Simulation summary

| Compound | Symmetry | Theory | Remark | Result | experiment |
|---|---|---|---|---|---|
| Cd1 Li2 Mg1 Sb2 | P-4m2 | PBEsol | without LO-TO splitting | highest optical phonon frequency at Γ 322 1/cm | - |
| ScAt3 | Cmcm | rVV10 | - | frequency of the lowest Γ-point optical mode (negative values denote imaginary frequencies) 20.13 1/cm | - |
| Al2 Ru1 | Cmcm | r2SCAN | - | incompressibility 181 GPa | - |
| Ag1 Cd1 In2 Pt2 | P-4m2 | r²SCAN+SOC | - | cell volume per atom 21 Å³/atom | - |
| Ga2 La1 Pt2 Sr1 | P-3m1 | vdW-DF | - | DOS within ~0.2 eV of E_F 0.616 states/eV per atom | - |
| Mg1 Te4 Zn3 | P-4m2 | PBEsol | - | frequency of the lowest Γ-point optical mode (negative values denote imaginary frequencies) 40.37 1/cm; isotropic average of the lattice thermal conductivity tensor at 300 K 10.90 W/m·K; κ_ph(300 K) perpendicular to the c axis 12.22 W/m·K; lattice contribution to the c-axis thermal conductivity at 300 K 8.272 W/m·K; Tr(κ_L)/3 at 300 K with zero isotopic mass variance 11.24 W/m·K | - |
| Bi1 Li2 Te4 Y1 | P2/m | evGW0@PBEsol | - | calculated VBM–CBM gap 1.8 eV | - |
| Al1 Ga2 N5 Sc2 | R3m | PBEsol | - | harmonic mean of the directional hole effective masses 0.649 m0 | - |
| RbKAuSb | P21/m | HSE06 | - | electron band mass 0.36 m0 | - |
| Ir2 Ti1 | Cmmm | RPA@r²SCAN | - | ΔH_f -0.8 eV per atom | - |
| half-Heusler ZrPdSn | - | PBEsol | - | cell volume per atom 21 Å³/atom | volume 21.05 Å³/atom (diffraction) |
| Bi2 Cu1 La1 | P4/nmm | r2SCAN | doubtful | DOS within ~0.2 eV of E_F 0.346 states/eV per atom | - |